Relaxed structures from a DFT study of Si on F's site in YOF (R-3m)

They can include metastable forms and reference structures, such as a clean host or a free molecule. Learned potentials proposed many of the starting structures, and made any amorphous part.

A periodic cell (F43O44SiY44, charge -1), relaxed in r2SCAN:
132
Lattice="-1.8981 -1.0959 12.5995 -11.3886 2.1917 -6.2998 3.7962 -10.9587 -6.2998" pbc="T T T"
O -7.619 -8.78 -10.349
O -5.661 -7.763 -8.703
O -7.598 -4.322 -8.589
Y -7.629 -8.772 -8.097
Y -3.839 -8.806 -7.985
Y -5.712 -5.57 -7.958
F -7.717 -6.535 -7.518
F -1.865 -9.91 -6.992
F -3.705 -6.576 -7.023
F -9.52 -3.289 -6.975
Si -6.389 -7.883 -5.718
F -3.642 -8.834 -5.555
F -0.007 -8.772 -5.609
F -9.49 -5.452 -5.62
F -1.905 -5.469 -5.597
F -5.56 -5.203 -5.602
F -7.598 -2.176 -5.616
F -9.485 1.073 -5.612
Y -1.877 -9.876 -4.554
Y 1.868 -9.881 -4.57
Y -3.83 -6.578 -4.613
Y -0.03 -6.568 -4.567
Y -9.509 -3.247 -4.564
Y -7.56 -0.004 -4.575
Y -5.656 -3.244 -4.538
Y -7.874 -6.363 -4.321
O -5.769 -7.699 -3.979
O -1.9 -7.659 -3.997
O 1.877 -7.671 -4.014
O -3.75 -4.374 -3.957
O -9.499 -1.099 -4.021
O -5.636 -1.074 -4.025
O -7.589 -4.221 -3.935
O -7.526 -0.052 -2.361
O -5.671 -9.906 -2.257
O -1.883 -9.855 -2.272
O 1.805 -9.914 -2.348
O -3.835 -6.594 -2.31
O -0.042 -6.551 -2.303
O -9.513 -3.318 -2.279
O -5.669 -3.275 -2.253
O -1.878 -3.28 -2.275
O -11.383 -0.01 -2.307
O -3.764 -0.005 -2.294
O -7.625 -6.554 -2.124
Y 1.848 -7.652 -1.78
Y -9.475 -1.135 -1.772
Y -9.538 -7.68 -1.657
Y -5.705 -7.693 -1.722
Y -1.925 -7.665 -1.746
Y -3.791 -4.395 -1.726
Y -0.002 -4.379 -1.73
Y -7.583 -4.333 -1.661
Y -5.664 -1.091 -1.735
Y -1.878 -1.101 -1.736
F -7.59 -8.799 -0.685
F -3.798 -8.766 -0.678
F 0 -8.736 -0.671
F -5.671 -5.468 -0.659
F -1.918 -5.489 -0.683
F -7.601 -2.193 -0.679
F -3.761 -2.204 -0.679
F 0.011 -2.195 -0.676
F -9.232 0.761 -0.701
F -9.531 -5.455 -0.636
F 0.011 -10.945 0.672
F -9.5 -7.675 0.7
F -5.699 -7.675 0.682
F -1.916 -7.669 0.695
F -7.583 -4.397 0.713
F -3.788 -4.397 0.71
F -0.026 -4.386 0.685
F -5.684 -1.153 0.665
F -1.9 -1.113 0.679
F -9.485 -1.22 0.754
Y -7.578 -8.786 1.718
Y -3.809 -8.786 1.749
Y -0.055 -8.76 1.745
Y -1.913 -5.485 1.747
Y -11.391 -2.226 1.744
Y -3.797 -2.216 1.738
Y -0.01 -2.198 1.726
Y -9.486 -5.485 1.779
Y -5.705 -5.511 1.769
Y -7.564 -2.236 1.761
Y -9.43 0.864 1.76
O -5.669 -9.886 2.264
O -1.901 -9.87 2.296
O -7.6 -6.598 2.314
O -3.803 -6.592 2.307
O -0.011 -6.575 2.289
O -9.485 -3.302 2.305
O -5.676 -3.323 2.316
O -1.895 -3.296 2.299
O -7.49 -0.077 2.323
O -11.398 -0.029 2.297
O -3.815 -0.044 2.268
O 1.801 -9.858 2.369
O -3.796 -8.798 4.012
O -0.037 -8.759 4.043
O -5.699 -5.502 4.029
O -1.898 -5.483 4.013
O -11.391 -2.198 4.016
O -7.575 -2.2 4.012
O -3.776 -2.204 4.029
Y -1.92 -9.872 4.574
Y -3.801 -6.594 4.571
Y -0.011 -6.582 4.581
Y -9.473 -3.295 4.577
Y -5.693 -3.322 4.584
Y -1.885 -3.297 4.578
Y -11.379 -0.015 4.58
Y -7.562 -0.023 4.59
Y -3.808 -0.016 4.567
F -0.01 -10.969 5.629
F -1.924 -7.674 5.631
F -3.783 -4.4 5.617
F 0.005 -4.381 5.613
F -7.584 -4.301 5.6
F -9.472 -1.102 5.618
F -5.683 -1.119 5.625
F -1.841 -1.079 5.652
F -0.029 -6.567 6.998
F -5.645 -3.294 7
F -1.89 -3.293 6.982
F -7.559 -0.004 6.976
Y -3.781 -4.379 8.048
Y -5.653 -1.096 8.035
Y -1.85 -1.064 8.044
O -1.902 -5.481 8.599
O -3.755 -2.179 8.593
O -1.876 -1.092 10.334

A periodic cell (F21O22SiY22, charge -3), relaxed in r2SCAN with forces of up to 0.54 eV/Å left:
66
Lattice="7.5924 -6.5752 0 -7.5924 -2.1917 6.2998 -1.8981 -7.6711 -6.2998" pbc="T T T"
F 0.043 -8.894 -5.636
Y 3.815 -13.157 -4.573
Y -1.927 -9.954 -4.601
Y 1.914 -9.879 -4.538
O -1.814 -7.67 -4.329
O 3.819 -10.891 -4.078
O 0.12 -11.017 -3.966
O 1.773 -7.738 -3.897
F -3.716 -8.775 -2.889
O -1.721 -10.099 -2.401
O 5.701 -9.827 -2.353
O -3.698 -6.368 -2.42
O 0.011 -6.499 -2.322
O 0.07 -13.224 -2.213
O 2 -9.903 -2.249
O -5.745 -9.883 -2.106
Y -1.702 -7.888 -2.101
O 3.77 -6.58 -2.092
Y 0.119 -11.05 -1.716
Y -3.725 -10.896 -1.734
Y 3.881 -10.934 -1.663
Y 5.678 -7.672 -1.666
Y -5.396 -7.647 -1.694
Y -0.042 -4.37 -1.683
Y 1.879 -7.692 -1.642
F 0.117 -8.854 -0.849
F -5.666 -12.092 -0.624
F 1.931 -12.117 -0.612
F -1.877 -12.018 -0.643
F -7.713 -8.812 -0.618
F 3.786 -8.776 -0.593
F 1.878 -5.508 -0.644
F -0.097 -2.146 -0.641
F -1.853 -4.682 -0.368
Si -2.53 -7.654 0.244
F -1.896 -14.152 0.688
F -3.879 -10.851 0.685
F 0 -10.889 0.713
F -5.736 -7.804 0.679
F 1.835 -7.689 0.729
F 5.63 -7.698 0.71
F 3.808 -4.429 0.737
F 0.221 -4.313 0.733
F -3.965 -4.332 0.818
Y -1.912 -12.003 1.731
Y -7.568 -8.705 1.682
Y -0.218 -8.687 1.685
Y -2.031 -5.546 1.794
Y 1.896 -5.512 1.81
Y -5.721 -5.398 1.847
Y 3.802 -8.754 1.877
Y -3.909 -8.804 1.987
O 3.771 -6.552 2.31
O -7.592 -6.535 2.289
O -1.932 -3.358 2.292
O -1.973 -9.898 2.433
O 1.864 -9.807 2.393
O -0.024 -6.517 2.354
O -4.004 -6.504 2.591
O -0.083 -8.727 4.024
O -1.904 -5.457 4.124
O -5.802 -5.408 4.161
Y -0.002 -6.559 4.592
Y -5.768 -3.228 4.621
Y -3.839 -6.517 4.707
F -1.884 -7.656 5.667

A periodic cell (F43O44SiY44, charge -3), relaxed in r2SCAN with forces of up to 0.11 eV/Å left:
132
Lattice="-1.8981 -1.0959 12.5995 -11.3886 2.1917 -6.2998 3.7962 -10.9587 -6.2998" pbc="T T T"
O -7.477 -8.765 -10.68
O -5.648 -7.602 -8.693
O -7.564 -4.306 -8.728
Y -7.412 -8.926 -8.439
Y -3.778 -8.759 -8.062
Y -5.695 -5.453 -8.053
F -1.943 -9.846 -6.966
F -3.77 -6.598 -7.037
F -9.447 -3.33 -6.959
F -7.548 -5.875 -6.807
Si -8.224 -8.875 -6.083
F -7.54 -2.224 -5.65
F -9.38 1.004 -5.651
F -3.845 -8.748 -5.615
F -0.025 -8.742 -5.622
F -1.953 -5.502 -5.578
F -5.502 -5.444 -5.605
F -9.618 -5.495 -5.51
Y -5.906 -9.829 -4.672
Y 1.913 -9.863 -4.592
Y -7.712 -6.68 -4.595
Y -0.008 -6.586 -4.557
Y -9.477 -3.342 -4.564
Y -5.69 -3.349 -4.563
Y -7.555 -0.041 -4.595
Y -1.923 -9.87 -4.542
Y -3.824 -6.612 -4.55
O 1.891 -7.594 -4.079
O -9.412 -1.167 -4.089
O -5.727 -7.655 -4.001
O -1.902 -7.691 -3.987
O -7.587 -4.395 -4.006
O -5.668 -1.156 -4.019
O -3.786 -4.41 -3.938
O 2.032 -9.67 -2.436
O -11.212 -0.193 -2.449
O -7.51 -0.032 -2.36
O -5.718 -9.873 -2.297
O -1.846 -9.896 -2.255
O -3.792 -6.62 -2.273
O 0.001 -6.597 -2.274
O -9.487 -3.317 -2.291
O -5.692 -3.319 -2.281
O -7.622 -6.6 -2.236
O -1.895 -3.347 -2.228
O -3.834 -0.002 -2.233
Y -5.716 -7.704 -1.773
Y -7.587 -4.427 -1.756
Y -9.404 -1.14 -1.77
Y 0.268 -10.918 -1.718
Y -1.878 -7.725 -1.725
Y 1.965 -7.64 -1.742
Y -3.798 -4.431 -1.701
Y 0.004 -4.43 -1.721
Y -1.968 -1.157 -1.654
Y -5.684 -1.13 -1.731
Y -9.541 -7.66 -1.634
F -9.319 1.033 -0.894
F -7.571 -8.774 -0.669
F -3.79 -8.805 -0.693
F 0.039 -8.803 -0.683
F -5.698 -5.494 -0.688
F -1.906 -5.54 -0.657
F -9.499 -5.432 -0.691
F -0.001 -2.282 -0.666
F -7.572 -2.196 -0.688
F -3.823 -2.242 -0.654
F -0.092 -11.063 0.722
F -5.635 -7.657 0.661
F -1.904 -7.724 0.69
F -9.485 -7.576 0.7
F 0.013 -4.46 0.676
F -3.808 -4.414 0.689
F -7.559 -4.344 0.673
F -9.502 -1.05 0.658
F -5.678 -1.093 0.677
F -1.943 -1.146 0.654
Y -7.514 -8.705 1.644
Y -3.784 -8.782 1.738
Y -9.49 -5.426 1.689
Y -5.673 -5.437 1.74
Y 0 -2.269 1.655
Y -11.414 -2.179 1.74
Y -7.577 -2.153 1.73
Y -0.019 -8.805 1.789
Y -1.905 -5.514 1.752
Y -3.733 -2.141 1.85
O -7.557 -6.527 2.234
O -1.903 -3.387 2.241
O -9.493 -3.22 2.237
O -5.677 -9.866 2.272
O -1.919 -9.895 2.325
O -3.798 -6.586 2.307
O -0.035 -6.589 2.334
O -5.651 -3.252 2.308
O -7.585 -0.001 2.289
O -3.833 0.061 2.272
O -11.452 -0.117 2.45
O 1.707 -9.857 2.549
F -1.832 -1.101 3.303
O -3.785 -8.757 4
O -5.689 -5.462 4.001
O -1.908 -5.439 4.038
O -7.586 -2.207 3.975
O -0.099 -8.719 4.118
O -11.39 -2.271 4.058
O -3.827 -2.201 4.16
Y -9.469 -3.291 4.535
Y -7.574 0 4.526
Y -1.932 -9.862 4.601
Y -3.8 -6.547 4.579
Y -0.035 -6.545 4.585
Y -5.696 -3.274 4.601
Y -1.806 -3.187 4.557
Y -11.366 -0.046 4.622
F -0.052 -10.954 5.642
F -7.601 -4.394 5.589
F -3.811 -4.438 5.647
F -0.008 -4.357 5.642
F -9.423 -1.129 5.578
F -1.969 -7.622 5.659
F -5.806 -1.151 5.67
F -0.025 -6.538 6.965
F -5.704 -3.366 6.985
F -2.006 -3.282 7.02
F -7.606 0.003 7.012
Y -5.726 -1.123 8.039
Y -3.829 -4.43 8.059
Y -2.035 -1.194 8.308
O -1.913 -5.494 8.606
O -3.951 -2.295 8.701
O -1.942 -1.151 10.526

A periodic cell (F21O22SiY22, charge -2, atomic moments summing to 0.6 μB), relaxed in r2SCAN with forces of up to 0.57 eV/Å left:
66
Lattice="7.5924 -6.5752 0 -7.5924 -2.1917 6.2998 -1.8981 -7.6711 -6.2998" pbc="T T T"
F 0.043 -8.864 -5.64
Y 3.794 -13.133 -4.59
Y -1.908 -9.936 -4.588
Y 1.894 -9.881 -4.54
O -1.822 -7.657 -4.31
O 3.801 -10.877 -4.067
O 0.088 -10.999 -3.975
O 1.766 -7.743 -3.883
F -3.76 -8.768 -2.863
O -1.731 -10.017 -2.372
O 5.705 -9.828 -2.351
O -3.7 -6.368 -2.419
O -0.018 -6.506 -2.319
O 0.059 -13.194 -2.218
O 1.951 -9.883 -2.228
O -5.762 -9.887 -2.124
Y -1.811 -7.787 -2.113
O 3.753 -6.597 -2.072
Y 0.089 -11.015 -1.7
Y -3.739 -10.891 -1.742
Y 3.863 -10.915 -1.682
Y -5.469 -7.64 -1.726
Y -0.025 -4.365 -1.709
Y 1.834 -7.693 -1.613
Y 5.682 -7.687 -1.642
F 0.041 -8.797 -0.749
F -5.659 -12.092 -0.634
F 1.948 -12.117 -0.619
F -1.894 -12.001 -0.649
F -7.678 -8.783 -0.631
F 3.793 -8.793 -0.587
F 1.845 -5.486 -0.642
F -0.067 -2.192 -0.64
F -1.848 -4.801 -0.452
Si -2.54 -7.696 0.293
F -1.903 -14.151 0.689
F 0.004 -10.906 0.714
F -3.874 -10.839 0.685
F -5.685 -7.811 0.682
F 1.858 -7.684 0.74
F 5.642 -7.681 0.708
F 3.797 -4.419 0.71
F -3.917 -4.35 0.82
F 0.136 -4.354 0.79
Y -1.902 -12.017 1.735
Y -7.559 -8.708 1.674
Y -0.148 -8.729 1.766
Y -1.933 -5.492 1.79
Y 1.896 -5.497 1.8
Y -5.687 -5.426 1.816
Y 3.805 -8.749 1.861
Y -3.911 -8.89 2.035
O -7.574 -6.542 2.281
O 3.763 -6.537 2.302
O -1.917 -3.336 2.291
O -1.952 -9.906 2.445
O 1.862 -9.82 2.375
O -0.003 -6.552 2.364
O -3.917 -6.568 2.488
O -0.06 -8.745 4.055
O -5.742 -5.436 4.107
O -1.893 -5.445 4.092
Y 0.009 -6.555 4.604
Y -5.745 -3.254 4.62
Y -3.815 -6.527 4.662
F -1.883 -7.642 5.648

A periodic cell (F43O44SiY44, charge -2, atomic moments summing to 0.7 μB), relaxed in r2SCAN:
132
Lattice="-1.8981 -1.0959 12.5995 -11.3886 2.1917 -6.2998 3.7962 -10.9587 -6.2998" pbc="T T T"
O -7.503 -8.755 -10.65
O -5.689 -7.61 -8.694
O -7.573 -4.301 -8.735
Y -7.51 -8.865 -8.45
Y -3.807 -8.753 -8.057
Y -5.701 -5.447 -8.072
F -1.944 -9.847 -6.977
F -3.807 -6.583 -7.027
F -9.452 -3.326 -6.964
F -7.541 -5.916 -6.85
Si -8.227 -8.832 -6.044
F -3.839 -8.748 -5.616
F -0.034 -8.744 -5.632
F -1.943 -5.511 -5.597
F -7.552 -2.209 -5.642
F -9.403 1.025 -5.641
F -9.589 -5.492 -5.52
F -5.565 -5.462 -5.547
Y -5.844 -9.852 -4.591
Y -1.936 -9.862 -4.557
Y 1.884 -9.846 -4.614
Y -7.622 -6.587 -4.575
Y -3.814 -6.602 -4.55
Y -0.012 -6.583 -4.566
Y -9.49 -3.322 -4.566
Y -5.693 -3.32 -4.553
Y -7.575 -0.026 -4.584
O 1.886 -7.597 -4.091
O -9.439 -1.146 -4.073
O -5.709 -7.668 -3.988
O -1.904 -7.685 -3.993
O -7.591 -4.364 -3.997
O -3.788 -4.401 -3.953
O -5.686 -1.13 -4.005
O 1.99 -9.67 -2.44
O -11.242 -0.142 -2.413
O -5.716 -9.872 -2.284
O -1.861 -9.889 -2.271
O -7.608 -6.576 -2.255
O -3.793 -6.607 -2.275
O -0.003 -6.595 -2.282
O -9.498 -3.301 -2.289
O -5.694 -3.303 -2.277
O -7.554 -0.009 -2.333
O -1.902 -3.347 -2.228
O -3.836 0 -2.24
Y 0.181 -10.927 -1.757
Y -5.704 -7.689 -1.752
Y 1.955 -7.63 -1.752
Y -9.437 -1.12 -1.753
Y -9.521 -7.663 -1.68
Y -1.883 -7.716 -1.729
Y -7.595 -4.396 -1.74
Y -3.804 -4.42 -1.702
Y -0.001 -4.428 -1.722
Y -5.701 -1.11 -1.723
Y -1.98 -1.16 -1.644
F -9.406 1.085 -0.821
F -7.574 -8.767 -0.687
F -3.79 -8.799 -0.693
F 0.035 -8.817 -0.681
F -5.701 -5.488 -0.685
F -1.906 -5.537 -0.659
F -9.503 -5.44 -0.708
F -0.007 -2.273 -0.661
F -7.588 -2.186 -0.684
F -3.835 -2.228 -0.651
F -0.036 -11.091 0.718
F -5.645 -7.661 0.659
F -1.896 -7.725 0.685
F -9.489 -7.587 0.668
F 0.012 -4.451 0.673
F -3.81 -4.406 0.688
F -7.574 -4.345 0.669
F -5.7 -1.088 0.682
F -1.95 -1.137 0.663
F -9.518 -1.047 0.666
Y -7.525 -8.706 1.639
Y -3.787 -8.781 1.737
Y -1.909 -5.526 1.74
Y -9.495 -5.431 1.678
Y -5.675 -5.439 1.734
Y -0.01 -2.266 1.668
Y -11.41 -2.194 1.741
Y -7.581 -2.157 1.732
Y 0.003 -8.813 1.766
Y -3.751 -2.153 1.83
O -7.564 -6.53 2.231
O -1.906 -3.39 2.239
O -9.495 -3.22 2.238
O -5.684 -9.858 2.271
O -1.91 -9.895 2.309
O -3.801 -6.591 2.299
O -0.03 -6.595 2.32
O -5.67 -3.258 2.301
O -7.608 0.006 2.297
O -3.855 0.056 2.257
O 1.793 -9.899 2.447
O -11.438 -0.117 2.45
F -1.877 -1.103 3.341
O -3.796 -8.761 4.002
O -5.688 -5.463 3.998
O -1.912 -5.453 4.026
O -7.591 -2.201 3.989
O -0.056 -8.748 4.067
O -11.396 -2.267 4.057
O -3.852 -2.221 4.138
Y -9.478 -3.291 4.541
Y -1.839 -3.223 4.529
Y -7.573 -0.002 4.546
Y -1.927 -9.86 4.582
Y -3.804 -6.556 4.571
Y -0.029 -6.557 4.569
Y -5.708 -3.282 4.597
Y -11.369 -0.055 4.637
F -0.052 -10.951 5.625
F -1.941 -7.641 5.631
F -7.607 -4.408 5.605
F -3.807 -4.436 5.65
F -0.026 -4.353 5.635
F -9.44 -1.119 5.589
F -5.767 -1.113 5.652
F -0.024 -6.534 6.957
F -5.713 -3.337 6.984
F -1.997 -3.259 7.008
F -7.608 0 7.007
Y -5.727 -1.118 8.04
Y -3.832 -4.436 8.055
Y -2.032 -1.266 8.319
O -1.918 -5.489 8.598
O -3.947 -2.303 8.705
O -1.948 -1.157 10.508

A periodic cell (F21O22SiY22, charge -5), relaxed in r2SCAN with forces of up to 0.21 eV/Å left:
66
Lattice="7.5924 -6.5752 0 -7.5924 -2.1917 6.2998 -1.8981 -7.6711 -6.2998" pbc="T T T"
F 0.045 -8.854 -5.686
Y 3.771 -13.132 -4.559
Y -1.773 -9.925 -4.538
Y 1.859 -9.811 -4.478
O -1.921 -7.624 -4.294
O 3.814 -10.86 -4.128
O 0.16 -11.132 -4.019
O 1.958 -7.651 -3.99
F -3.701 -8.757 -2.722
O 3.642 -12.877 -2.447
O 5.706 -9.82 -2.364
O -1.8 -10.27 -2.335
O 0.017 -6.446 -2.288
O 0.073 -13.242 -2.224
O 2.096 -9.934 -2.223
O -5.783 -9.906 -2.133
Y -1.541 -8.05 -2.129
O 3.784 -6.565 -2.102
Y 0.153 -11 -1.784
Y -3.775 -10.928 -1.724
Y 1.814 -7.74 -1.746
Y 5.665 -7.668 -1.668
Y -5.47 -7.65 -1.693
Y -0.045 -4.362 -1.666
Y 3.91 -10.957 -1.63
F 0.193 -8.946 -0.663
F 1.879 -5.504 -0.661
F -5.684 -12.107 -0.602
F -1.883 -12.099 -0.619
F 1.859 -12.099 -0.559
F -7.703 -8.813 -0.62
F 3.796 -8.771 -0.596
F -0.089 -2.122 -0.621
F -1.842 -4.496 -0.29
Si -2.46 -7.498 0.135
F -3.837 -10.813 0.62
F -1.887 -14.192 0.697
F -0.047 -10.936 0.746
F -5.747 -7.782 0.676
F 1.841 -7.681 0.707
F 5.618 -7.674 0.702
F 3.81 -4.47 0.708
F 0.245 -4.309 0.742
F -3.99 -4.337 0.81
Y -0.245 -8.658 1.649
Y -1.912 -12.026 1.719
Y -7.56 -8.832 1.745
Y 3.805 -8.771 1.837
Y 1.906 -5.567 1.786
Y -2.005 -5.493 1.812
Y -5.763 -5.422 1.827
Y -3.827 -8.716 1.951
O -7.599 -6.567 2.308
O 3.757 -6.616 2.296
O -1.942 -3.316 2.302
O -1.959 -9.894 2.41
O 1.84 -9.821 2.364
O -0.023 -6.502 2.371
O -4.006 -6.472 2.578
O -0.086 -8.722 4.026
O -1.92 -5.471 4.123
O -5.812 -5.404 4.16
Y 0.005 -6.549 4.61
Y -5.794 -3.225 4.58
Y -3.853 -6.533 4.703
F -1.876 -7.648 5.654

A periodic cell (F43O44SiY44, charge -5), relaxed in r2SCAN:
132
Lattice="-1.8981 -1.0959 12.5995 -11.3886 2.1917 -6.2998 3.7962 -10.9587 -6.2998" pbc="T T T"
O -7.557 -8.697 -10.68
O -7.54 -4.295 -8.71
O -5.643 -7.527 -8.625
Y -7.239 -9.082 -8.477
Y -3.83 -8.804 -8.133
Y -5.673 -5.443 -8.035
F -3.731 -6.592 -7.013
F -9.427 -3.311 -6.952
F -1.891 -9.834 -6.939
F -7.525 -5.764 -6.738
Si -8.195 -8.788 -6.153
F -7.479 -2.238 -5.669
F -9.371 1.048 -5.727
F -3.793 -8.723 -5.571
F 0.013 -8.726 -5.606
F -1.912 -5.496 -5.555
F -5.454 -5.423 -5.585
F -9.617 -5.499 -5.512
Y -5.898 -9.801 -4.697
Y 1.908 -9.861 -4.554
Y -7.68 -6.665 -4.579
Y -3.789 -6.607 -4.55
Y -9.456 -3.371 -4.557
Y -5.673 -3.32 -4.558
Y -1.912 -9.869 -4.549
Y 0.035 -6.579 -4.535
Y -7.619 0.046 -4.534
O -9.373 -1.26 -4.163
O -1.856 -7.683 -3.972
O -5.699 -7.634 -3.989
O 1.927 -7.58 -4.049
O -7.554 -4.391 -3.99
O -5.629 -1.149 -4.017
O -3.747 -4.39 -3.935
O 1.903 -9.639 -2.411
O -11.276 -0.358 -2.38
O -5.692 -9.861 -2.296
O -1.84 -9.888 -2.26
O -3.77 -6.616 -2.272
O -9.465 -3.308 -2.281
O -5.663 -3.327 -2.28
O -7.37 -0.057 -2.314
O -7.601 -6.59 -2.218
O 0.031 -6.587 -2.249
O -1.856 -3.335 -2.223
O -3.78 0.006 -2.226
Y -5.699 -7.693 -1.757
Y -9.335 -1.062 -1.846
Y 0.264 -10.924 -1.714
Y -1.853 -7.723 -1.722
Y 1.99 -7.644 -1.716
Y -7.571 -4.409 -1.746
Y -3.77 -4.429 -1.705
Y 0.038 -4.412 -1.706
Y -5.617 -1.143 -1.726
Y -9.51 -7.657 -1.614
Y -1.912 -1.141 -1.645
F -7.554 -8.763 -0.66
F -3.761 -8.793 -0.692
F -5.674 -5.479 -0.696
F -1.894 -5.531 -0.671
F -9.471 -5.416 -0.687
F -3.776 -2.253 -0.657
F 0.043 -2.269 -0.652
F -7.546 -2.203 -0.687
F -9.224 0.969 -0.707
F 0 -8.803 -0.634
F -5.617 -7.632 0.649
F -0.06 -11.07 0.733
F -1.872 -7.689 0.693
F -9.477 -7.551 0.691
F 0.016 -4.471 0.67
F -7.541 -4.351 0.675
F -3.792 -4.419 0.682
F -9.497 -1.095 0.671
F -5.659 -1.107 0.667
F -1.925 -1.146 0.657
Y -7.493 -8.819 1.709
Y -3.721 -8.748 1.739
Y -5.664 -5.458 1.742
Y -9.452 -5.448 1.708
Y -11.37 -2.182 1.731
Y 0.149 -2.22 1.711
Y -7.562 -2.15 1.722
Y 0.006 -8.801 1.802
Y -1.881 -5.49 1.761
Y -3.695 -2.154 1.845
O -5.531 -9.792 2.206
O -7.537 -6.536 2.248
O -1.896 -3.385 2.245
O -1.876 -9.896 2.33
O -3.778 -6.569 2.311
O -0.018 -6.593 2.349
O -5.643 -3.259 2.302
O -9.462 -3.229 2.254
O -7.56 -0.009 2.291
O -3.841 0.033 2.264
O -11.426 -0.109 2.414
O 1.735 -9.846 2.557
F -1.805 -1.093 3.362
O -3.745 -8.753 4.008
O -5.659 -5.461 4.005
O -1.899 -5.47 4.034
O -7.565 -2.198 3.983
O -0.072 -8.717 4.14
O -11.358 -2.256 4.055
O -3.823 -2.215 4.149
Y -7.556 0.003 4.534
Y -1.916 -9.857 4.611
Y -3.789 -6.572 4.583
Y -0.005 -6.531 4.598
Y -9.443 -3.283 4.558
Y -5.677 -3.276 4.588
Y -1.824 -3.238 4.558
Y -11.34 -0.03 4.59
F -7.549 -4.379 5.593
F -9.414 -1.113 5.58
F -0.019 -10.956 5.652
F -1.94 -7.614 5.682
F -3.79 -4.451 5.659
F -0.062 -4.429 5.709
F -5.752 -1.138 5.652
F 0.014 -6.571 6.992
F -5.661 -3.346 6.982
F -2.002 -3.247 7.02
F -7.556 -0.004 6.992
Y -5.709 -1.123 8.046
Y -3.791 -4.414 8.071
Y -1.99 -1.154 8.258
O -1.876 -5.483 8.61
O -3.909 -2.281 8.706
O -1.905 -1.139 10.498

A periodic cell (F21O22SiY22, charge -5, atomic moments summing to 1.3 μB), relaxed in r2SCAN with forces of up to 0.31 eV/Å left:
66
Lattice="7.5924 -6.5752 0 -7.5924 -2.1917 6.2998 -1.8981 -7.6711 -6.2998" pbc="T T T"
F 0.044 -8.849 -5.639
Y 3.773 -13.157 -4.565
Y -1.859 -9.946 -4.574
Y 1.91 -9.833 -4.497
O -1.874 -7.623 -4.285
O 3.824 -10.863 -4.141
O 0.164 -11.072 -3.987
O 1.927 -7.68 -3.94
F -3.682 -8.73 -2.823
O 3.545 -12.834 -2.494
O -1.766 -10.233 -2.36
O 5.704 -9.838 -2.356
O 0.047 -6.475 -2.296
O 0.069 -13.241 -2.233
O 2.06 -9.929 -2.212
O -5.748 -9.905 -2.129
Y -1.536 -8.038 -2.128
O 3.732 -6.618 -2.059
Y 0.147 -11.054 -1.748
Y -3.751 -10.893 -1.716
Y -5.465 -7.661 -1.689
Y 1.856 -7.732 -1.688
Y 5.679 -7.631 -1.712
Y -0.043 -4.367 -1.659
Y 3.912 -10.967 -1.595
F 0.124 -8.913 -0.698
F -5.703 -12.112 -0.596
F -1.849 -12.079 -0.627
F -7.68 -8.812 -0.625
F 3.802 -8.787 -0.578
F 1.891 -5.509 -0.648
F -0.086 -2.115 -0.628
F 1.838 -12.108 -0.536
F -1.822 -4.511 -0.258
Si -2.632 -7.457 0.033
F -3.848 -10.82 0.623
F -1.883 -14.201 0.673
F -5.754 -7.784 0.696
F 1.818 -7.695 0.707
F 5.643 -7.685 0.696
F 3.821 -4.458 0.716
F 0.291 -4.275 0.717
F -0.039 -10.909 0.75
F -3.993 -4.342 0.816
Y -1.906 -12.045 1.714
Y -7.539 -8.782 1.72
Y -0.289 -8.626 1.702
Y 3.805 -8.785 1.839
Y 1.926 -5.534 1.779
Y -5.774 -5.403 1.839
Y -2.039 -5.561 1.851
Y -3.803 -8.705 1.975
O -7.605 -6.575 2.305
O 3.745 -6.632 2.267
O 0.015 -6.461 2.326
O -1.925 -3.34 2.296
O -1.968 -9.946 2.377
O 1.86 -9.816 2.382
O -4.049 -6.465 2.58
O -0.02 -8.753 4.038
O -5.82 -5.417 4.165
O -1.912 -5.4 4.165
Y -0.031 -6.575 4.567
Y -5.754 -3.249 4.604
Y -3.794 -6.567 4.684
F -1.871 -7.659 5.672

A periodic cell (F21O22SiY22, charge -1), relaxed in HSE06 with forces of up to 0.16 eV/Å left:
66
Lattice="7.5924 -6.5752 0 -7.5924 -2.1917 6.2998 -1.8981 -7.6711 -6.2998" pbc="T T T"
F 0.005 -8.712 -5.629
Y 3.804 -13.121 -4.572
Y -1.873 -9.822 -4.576
Y 1.928 -9.799 -4.532
O 3.799 -10.932 -4.056
O 1.917 -14.171 -3.97
O 0.026 -10.871 -4.007
O -1.91 -7.683 -3.991
O 1.749 -7.658 -3.896
O -3.718 -6.508 -2.378
O 0.014 -13.035 -2.268
O 1.914 -9.857 -2.26
O -5.675 -9.808 -2.293
O -1.866 -9.847 -2.306
O 5.77 -9.934 -2.213
O -0.045 -6.592 -2.208
Y 3.837 -10.92 -1.764
Y -3.775 -10.878 -1.676
Y -0.004 -10.882 -1.67
Y -1.928 -7.68 -1.725
Y -5.691 -7.586 -1.745
Y 1.902 -7.641 -1.703
Y 0.034 -4.384 -1.689
F 3.849 -8.692 -0.776
F -3.886 -8.524 -0.755
F -2.144 -12.16 -0.656
F 2.205 -12.083 -0.696
F -7.587 -8.713 -0.717
F 0.014 -2.091 -0.71
F 0.157 -8.719 -0.557
F 1.864 -5.381 -0.622
F -1.9 -5.731 -0.485
F 0.121 -11.813 0.349
F -4.331 -10.727 0.478
F -1.875 -14.303 0.701
F -5.824 -7.649 0.704
F 5.693 -7.623 0.661
F 2.121 -7.519 0.656
F 3.83 -4.355 0.683
F -0.031 -4.27 0.684
F -3.652 -4.232 0.656
Si -1.693 -9.563 1.147
Y -1.807 -12.195 1.728
Y -5.728 -5.459 1.735
Y -7.646 -8.776 1.801
Y -4.093 -8.662 1.758
Y 3.919 -8.718 1.754
Y -1.909 -5.387 1.789
Y 1.969 -5.316 1.765
Y 0.477 -8.435 1.889
O -3.823 -6.485 2.22
O 2.049 -9.869 2.277
O 0.064 -6.349 2.311
O -1.849 -3.214 2.337
O -2.754 -10.299 2.439
O -7.56 -6.662 2.417
O 0.081 -8.677 3.993
O -3.892 -8.622 4.041
O -5.721 -5.449 3.984
O -1.941 -5.426 3.991
Y -1.924 -9.82 4.423
Y -3.81 -6.509 4.54
Y -0.007 -6.484 4.584
Y -5.651 -3.276 4.587
F -1.873 -7.638 5.557
F -3.916 -4.445 5.559
